How well do first-principles methods describe Cs2LiLa(BO3)2 (Pbcm)?

Volume
- lab: 15.85 Å³/atom (296 K, diffraction)
- calculated, r²SCAN: 15.95 Å³/atom